| Crystal | Space group | System | experimental value | Method | Calculated VBM–CBM gap [eV] |
|---|---|---|---|---|---|
| gamma-gallium selenide | R3m | +1% biaxial strain in the (0001) plane | unstrained GaSe (R3m): band gap = 2.1 eV (Photoluminescence) | LDA | 0.52 |
| SnSiO4 | I-4 | - | - | PBE0@PBE | 5.69 |
| 3R-MoSSe | R3m | - | MoSSe (P3m1): band gap = 1.96 eV (film, 1 layer, 13 K, scanning tunnelling spectroscopy) | PBE | 0.66 |
| NaSb | P6₃/mmc | started as NiAs type | NaSb (P21/c): band gap = 0.82 eV | HSE06 | 0.00 |